Calculated properties

Compound & Symmetry & System & expt. & Functional & Remark & Result \\
\hline
Co$_{6}$Fe$_{6}$NiPt & #99 & +3% [100] uniaxial strain & - & PBE & - & c-axis length 20.04 Å; density 9.426 g cm⁻³; mean distance to the closest neighbouring atom 2.460 Å; minimum first-shell distance around Fe 2.413 Å; distance from iron to the furthest atom in its first coordination sphere 2.499 Å; mean strain normal to the load axis -1.203 % \\
rubidium fluorosulfite & #11 & biaxially strained by +2% in the (001) plane & - & PBEsol & - & ΔE vs. the undeformed cell 1.240 meV per atom; mean biaxial stress (tension positive) 0.776 GPa \\
La$_{3}$Sn & #221 & - & - & PW91 & - & calculated band-gap energy 0.00 eV \\
zinc-blende InAs & F-43m & -0.8% biaxial strain in the (001) plane & unstrained InAs (zinc blende, F-43m): highest zone-centre phonon 218.7 cm⁻¹ (300 K, micro-Raman backscattering) & PET-OMAD-S+D3(BJ) (machine-learned potential) & without LO-TO splitting & highest optical phonon frequency at Γ 222 cm^-1 \\
B$_{2}$C$_{3}$Hf$_{2}$Ti$_{3}$ & #8 & biaxially strained by +1% in the (010) plane & - & PBE & - & mean density of states in a window of roughly ±0.2 eV centred on E$_{F}$ 0.312 states/eV per atom; ΔE vs. the undeformed cell 3.163 meV per atom; mean biaxial stress (tension positive) 4.690 GPa \\
AlInS$_{3}$ & #194 & - & - & PBE+D3(BJ) & - & Debye temperature derived from elastic moduli 354.9 K \\
AlAs$_{2}$Ga$_{2}$P & #156 & biaxially strained by -1% in the (0001) plane & - & GFN1-xTB (tight binding) & - & average volume per atom 22.4 Å3/atom \\
Ba2LiGaO4 & P4/mmm & - & - & PBEsol & - & conduction-band effective mass 0.31 m0 \\
Sr2HfZrO6 & P4/mmm & at 5 GPa & - & BLYP & - & average volume per atom 14.3 Å3/atom \\
indium(I) iodide & - & 2D sheet & - & LDA & - & VBM depth below vacuum 5.17 eV \\
yttrium nickel borocarbide & #139 & P = 15 GPa & - & PBEsol & - & average volume per atom 9.9 Å3/atom \\
ordered CoGe$_{0.25}$Si$_{0.75}$ & #146 & - & - & r2SCAN & doubtful: it includes the strain energy of another functional's geometry & formation energy from the elements -0.36 eV atom⁻¹ \\
GeSb$_{2}$Se$_{2}$Te$_{2}$ & - & 2D sheet & - & r2SCAN & doubtful: the k-points may have missed a band edge, or a crossing of bands & conduction-band effective mass 0.18 m0 \\
L12 Ag$_{3}$In & - & biaxially strained by +0.5% in the (110) plane & - & RPBE & - & mean density of states in a window of roughly ±0.2 eV centred on E$_{F}$ 0.288 states/eV per atom; mean Fermi velocity ⟨v$_{F}$⟩ 12.46 10⁵ m/s \\
Br$_{4}$LiV & #109 & - & - & HSE03 & - & maximum spin magnetic moment on a single atom 1.918 μ_B \\
Co$_{2}$Fe$_{2}$MnNi$_{7}$ & #38 & biaxially strained by -2.4% in the (001) plane & - & MEAM (force field) & - & average volume per atom 11.0 Å3/atom \\
Ga5PAs3Sb & Cm & - & - & PET-MAD-S 1.6 (machine-learned potential) & - & K$_{0}$ 62 GPa \\
MoN$_{4}$TiZr$_{2}$ & #119 & biaxially strained by +2% in the (001) plane & - & PBEsol & - & mean density of states in a window of roughly ±0.2 eV centred on E$_{F}$ 0.563 states/eV per atom; ΔE vs. the undeformed cell 17.05 meV per atom; mean biaxial stress (tension positive) 12.09 GPa \\
Hf$_{2}$Se$_{10}$SnZr$_{2}$ & #166 & - & - & MACE-MPA-0 (machine-learned potential) & doubtful: it relaxed to a cell whose proportions differ from the given one's by over 8% & shear modulus (VRH average) 24.45 GPa; E$_{VRH}$ 62.63 GPa; elastic constant C$_{11}$ 170.1 GPa; elastic constant C$_{12}$ 52.22 GPa; elastic constant C$_{13}$ 40.18 GPa; elastic constant C$_{33}$ 27.66 GPa \\
AlB$_{3}$N$_{2}$P$_{2}$ & #8 & - & - & PET-OMAD-S (machine-learned potential) & doubtful: it includes the strain energy of another functional's geometry & formation energy from the elements -0.35 eV atom⁻¹ \\
BN & P-6m2 & +4.5% biaxial strain in the (0001) plane, other dimensions held & BN (hexagonal (h-BN), P63/mmc): smallest direct gap 6.4 eV (film, 300 K, photocurrent spectroscopy) & GFN1-xTB (tight binding) & - & calculated lowest direct bandgap 3.638 eV \\
C$_{4}$Nb$_{4}$Ta$_{3}$V & #156 & - & - & MACE-MPA-0 (machine-learned potential) & - & average volume per atom 13.6 Å3/atom \\
CNTaW & #25 & +1.5% [001] uniaxial strain & - & PBE & - & average volume per atom 10.9 Å3/atom \\
CoSiTi & #189 & +0.75% [0001] uniaxial strain & - & PBEsol & - & mean strain normal to the load axis -0.240 % \\